DFT results

| formula | symmetry | case | theory | remark | result | measured |
|---|---|---|---|---|---|---|
| Tl₂SeI₄ | I4/mmm | - | PET-MAD-S 1.6 (machine-learned potential) | - | shear modulus (VRH average) 6.96 GPa; polycrystalline Young's modulus (Hill) 17.54 GPa; elastic modulus C11 25.17 GPa; elastic modulus C12 7.32 GPa; elastic modulus C13 6.22 GPa; elastic modulus C33 20.44 GPa | - |
| (110) Ba₂PoMnO₆ surface | Fm-3m | slab thickness = 11.6 Å | GGA-PBEsol | not the ground state | max. atomic spin moment m_s 2.567 μ_B | - |
| CaIrO3 | Cmcm | - | optB88-vdW | doubtful | volume 11.5 Å^3/atom | volume = 11.30 Å³/atom (100 K, diffraction) |
| V4W5 | I4/mmm | neutral V-on-W antisite (14-fold site), 27-atom cell, W-rich | PET-OMat-S (machine-learned potential) | - | formation energy E_f 0.28 eV | - |